DFT results

Within DFT-r2SCAN, rhombohedral PbK<sub>2</sub>Se<sub>2</sub>O<sub>8</sub> (R-3m) (-0.8% biaxial strain in the (11-20) plane) (remark: without LO-TO splitting) is found to have a highest Γ-point phonon frequency of 901 1/cm.
Within DFT-PBEsol, Li2PbGeS4 (I-42m) (+2.4% uniaxial strain along [001], other dimensions held) is found to have a lowest zone-center optical phonon frequency (negative if imaginary) of 21.66 1/cm, an average ε<sub>∞</sub> of 7.775, an orientationally averaged refractive index in the long-wavelength limit of 2.788 and a birefringence (n<sub>e</sub> − n<sub>o</sub>) of 0.013.
Within DFT-PBEsol, monoclinic Al<sub>2</sub>GaAs<sub>2</sub>P (Cm) is found to have a B<sub>0</sub> of 76 GPa.
Within SCAN, tetragonal SnAlY<sub>6</sub> (P4/mmm) (on the lattice of Sc6AlSn) is found to have an average DOS within approximately ±0.2 eV of the Fermi level of 0.963 states/eV per atom.
Within DFT-PBEsol, B1 ZrN is found to have an average DOS within approximately ±0.2 eV of the Fermi level of 0.327 states/eV per atom, an average band velocity magnitude at E<sub>F</sub> of 10.32 10⁵ m/s, an intraband plasma frequency ω<sub>p</sub> (isotropic average) of 8.894 eV and a direction-averaged resistivity scaling figure of merit (ρ<sub>0λ</sub>) of 6.623 10⁻¹⁶ Ω m². In the lab, ZrN (Fm-3m) shows a plasma energy of 7.35 eV (film, 295 K, Drude-Lorentz fit to published optical spectra).
Within DFT-r2SCAN, K$_3$RbMg$_4$Bi$_4$ (I4mm) is found to have an enthalpy of formation of -0.62 eV/atom.
monoclinic SrBa<sub>2</sub>P<sub>2</sub>O<sub>6</sub> (C2/m) (on the lattice of Ba2SrB2O6) was studied in DFT-r2SCAN, where its average nearest-neighbour interatomic distance equals 1.858 angstrom and its mean bond length between the P site and its 3 nearest neighbours equals 1.568 angstrom.
Within PET-OMAD-S (machine-learned potential), orthorhombic ordered Hf<sub>0.5</sub>Zr<sub>0.5</sub>Al (Amm2) (remark: without LO-TO splitting) is found to have a highest Γ-point phonon frequency of 387 1/cm.